When Au2InAlS2Se2 (space group C2) is calculated with HSE06, the cell volume per atom is 25.5 Å^3/atom.
When PoAlGaTe4 (space group I-4) is calculated with PET-MAD-S 1.6 (machine-learned potential), the cell volume per atom is 33.4 Å^3/atom.
When PdMnFe6B4 (space group No. 38) is calculated with BEEF-vdW, the cell volume per atom is 9.6 Å^3/atom.
When MgMoO4 (space group Cmcm) is calculated with r2SCAN, the cell volume per atom is 13.0 Å^3/atom. When MgMoO4 (C2/m) is measured, the volume is 13.23 Å³/atom (293 K, diffraction).
When Y2N (space group R-3m) is calculated with rVV10, the cell volume per atom is 21.1 Å^3/atom.
When T′-lanthanum copper oxide (+1% isotropic strain within the (110) plane) is calculated with r2SCAN+D4, the cell volume per atom is 14.5 Å^3/atom. When unstrained La2CuO4 (Cmce) is measured, the volume is 13.63 Å³/atom (diffraction).
We ran Stillinger-Weber (force field) on Zn6S5Se (space group C222) and found that its cell volume per atom is 20.5 Å^3/atom.
When Ag3P11 (space group No. 8) is calculated with HSE06, the cell volume per atom is 20.7 Å^3/atom. In experiments on it, the volume is 20.31 Å³/atom (diffraction).
We ran SevenNet-l3i5 (machine-learned potential) on V2HfC2 (space group No. 166) and found that its cell volume per atom is 11.8 Å^3/atom.
We ran PET-OMat-S (machine-learned potential) on Sn (elemental tin) (space group No. 63) and found that its cell volume per atom is 40.0 Å^3/atom. Measurements on Sn (I41/amd) find a volume of 27.06 Å³/atom (298 K, diffraction).
When Li2Te (dilithium telluride) (space group No. 129) is calculated with PBEsol, the cell volume per atom is 20.7 Å^3/atom. In the lab, Li2Te (Fm-3m) shows a volume of 22.93 Å³/atom (diffraction).
When ScIr2AuB2 (space group Cmmm) is calculated with PBEsol, the cell volume per atom is 13.4 Å^3/atom.
When MnBaAs (space group No. 129) is calculated with HSE06 (remark: doubtful: it relaxed to a cell whose proportions differ from the given one's by over 8%), the cell volume per atom is 31.0 Å^3/atom.
When Ba2TiSnO6 (space group Fm-3m) is calculated with rigid-ion Morse (force field), the cell volume per atom is 13.4 Å^3/atom.
We ran PBEsol on VTiGe (space group No. 139) and found that its cell volume per atom is 14.6 Å^3/atom.
We ran PBEsol on CuSi2P3 (space group No. 44) (-2% isotropic strain within the (100) plane) and found that its cell volume per atom is 17.3 Å^3/atom.
We ran r2SCAN on AuK2Br2Cl2 (space group No. 65) and found that its cell volume per atom is 31.6 Å^3/atom.
When InScN2 (space group No. 12) (+2.4% [001] uniaxial strain) is calculated with PBEsol, the cell volume per atom is 12.0 Å^3/atom.
When Ir2CuAl (space group Fm-3m) is calculated with HSEsol, the cell volume per atom is 12.9 Å^3/atom.
When InNb5 (space group No. 123) (+3.6% isotropic strain within the (001) plane) is calculated with r2SCAN+D3(BJ)-ATM, the cell volume per atom is 19.1 Å^3/atom.
When WMoNaCs3O8 (space group No. 156) (+1% isotropic strain within the (0001) plane) is calculated with r2SCAN, the cell volume per atom is 20.9 Å^3/atom.
When Ir4YSc (space group No. 216) is calculated with rVV10, the cell volume per atom is 18.1 Å^3/atom.
When PtNi (space group No. 221) is calculated with LDA, the cell volume per atom is 12.4 Å^3/atom.
We ran AM05 on AlNaCs2Cl6 (space group No. 225) and found that its cell volume per atom is 27.9 Å^3/atom.